DFT results

1. GeSb [Fm-3m]: GGA-PBE (remark: doubtful) average DOS within approximately ±0.2 eV of the Fermi level 0.541 states/eV per atom
2. CsGaRe2O6 [P4/mmm, no. 123]: GGA-PBE average DOS within approximately ±0.2 eV of the Fermi level 0.545 states/eV per atom
3. LiAsF6 [R-3, no. 148]: GGA-PBEsol calculated minimum direct band gap 5.425 eV
4. Pb2SSe [R-3m], at 1 GPa: revPBE calculated electronic band gap 0.26 eV; vs measured: PbS0.5Se0.5 (alloy, Fm-3m) at ambient pressure: band gap = 0.33 eV (300 K)
5. monoclinic ZrO2 [P21/c, no. 14], -1% (001) biaxial strain: GGA-PBEsol distance from O to its farthest first-shell neighbor 2.244 Å, (001) out-of-plane strain 1.008 %
6. ilmenite ZnSnO3: r²SCAN (remark: doubtful: it includes the strain energy of another functional's geometry) formation energy -1.77 eV atom⁻¹
7. LiAgF2 [Pmn21]: GGA-PBE mean atomic volume 13.6 Å^3/atom
8. ordered Ta0.5Nb0.5MoCo6 [P-6m2, no. 187], -0.5% (0001) biaxial strain: PET-OMat-S (machine-learned potential) mean atomic volume 11.7 Å^3/atom
9. CdZnPbGeO6 [R3, no. 146]: GGA-PBEsol electron effective mass 0.14 m₀
10. TiWNb5Ru7 [Amm2]: r²SCAN average DOS within approximately ±0.4 eV of the Fermi level 0.832 states/eV per atom
11. AgMgAuSn [F-43m, no. 216], under 1.5 GPa: SevenNet-0 (machine-learned potential) mean atomic volume 19.6 Å^3/atom
12. Bi2AsSb3Se4Te5, sheet: HSE06@PBE calculated electronic band gap 0.93 eV
13. ZrCo2 [Fd-3m]: CHGNet 0.3.0 (machine-learned potential) lowest zone-centre optic mode frequency (negative when imaginary) 62.01 cm-1
14. Ti2CN [R-3m]: GFN1-xTB (tight binding) mean atomic volume 9.5 Å^3/atom
15. LaLuAl2O6 [I-42m]: r²SCAN mh* (harmonic average over directions) 1.037 m₀
16. YSc6InN8 [Pmm2, no. 25]: GGA-PBEsol (remark: doubtful: it includes the strain energy of another functional's geometry) formation energy -1.98 eV atom⁻¹
17. SrTiO3 [P4/mbm, no. 127], -1.6% (110) biaxial strain: GLLB-SC calculated minimum direct band gap 4.078 eV; vs measured: unstrained SrTiO3 (Pm-3m): smallest direct gap = 3.85 eV (spectroscopic ellipsometry at room temperature)
18. VWS4 [P-6m2, no. 187]: PBE+D3(BJ) D_calc 5.937 g/cc, mean nearest-neighbour (NN) spacing 2.373 Å, unit-cell parameter a 3.146 Å, lattice parameter c 11.85 Å, avg. NN distance at the V site (6 neighbors) 2.342 Å
19. LaY [P-6m2, no. 187], +3.6% biaxial strain parallel to (0001), zero out-of-plane strain: SCAN (remark: doubtful) strain-induced change in total energy 17.34 meV atom⁻¹
20. ordered NaTa0.5Nb0.5O3 [R3, no. 146]: r²SCAN electron effective mass 0.75 m₀
21. ordered Al0.25Ga0.75P0.75As0.25 [Cm, no. 8]: GGA-PBE mean atomic volume 21.5 Å^3/atom
22. ordered GaSe0.5S0.5 [P3m1, no. 156]: PBE+D3(BJ) mean atomic volume 23.2 Å^3/atom
23. ordered In0.75Ga0.25N [Pm, no. 6], +1.5% (001) biaxial strain: GGA-PBE distance from N to its farthest first-shell neighbor 2.236 Å, (001) out-of-plane strain -1.173 %
24. PbSnNb2O6 [P4/mmm, no. 123], +2.4% biaxial strain parallel to (100), zero out-of-plane strain: GGA-PBEsol average DOS within approximately ±0.2 eV of the Fermi level 0.435 states/eV per atom, average in-plane normal stress (+ tensile, − compressive) 9.745 GPa